Simulation summary

Task: estimate the DFT-HSE06 result for Al3Ga2N3As2 (C2, no. 5).
Answer: density 4.653 g/cm³, mean distance to the nearest neighbour 2.025 Å, lattice constant a 10.86 Å, lattice constant b 4.919 Å, lattice constant c 7.681 Å and β of the conventional cell 134.2 °

Experimentally, Ti3Cu3O (Fd-3m) has a = 11.24 Å (diffraction).
Task: estimate the DFT-r2SCAN result for η-carbide-type Ti3Cu3O.
Answer: lattice constant a 11.15 Å

Task: estimate the DFT-HSE06 result for the AuGaSe2 (101) surface (P42/m, no. 84) (13.2 Å thick film).
Answer: surface energy 0.23 J/m2

Q: What does HISS give for Cl_F in a sheet of TiF (1 of 18 replaced)?
A: The density of states within about 0.4 eV of the Fermi level is 0.236 states/eV per atom.

In experiments on undoped ZnTiO3 (R-3), the band gap is 3.1 eV.
Task: estimate the N12 result for C substituting for Zn in LiNbO3-type ZnTiO3 (R3c) (1 in 8).
Answer: calculated widest gap near the Fermi level 2.549 eV and calculated gap between filled and empty levels 0.000 eV

Q: What does DD-r2SCANH give for O_F in RbAgPtF6 (P312, no. 149) (5.56% O substitution) (remark: doubtful)?
A: The calculated widest gap near the Fermi level is 5.656 eV.

Task: estimate the DFT-PBEsol result for Be2Zn2TeSe3 (Pm, no. 6).
Answer: longitudinal speed of sound in a polycrystal 4.706 km/s, transverse speed of sound in a polycrystal 2.632 km/s and elastic Debye temperature 317.0 K

Task: estimate the TM result for the ZrMoO4 (110) surface (I41/amd, no. 141) (8.8 Å thick film).
Answer: largest spin moment on one atom 1.706 μB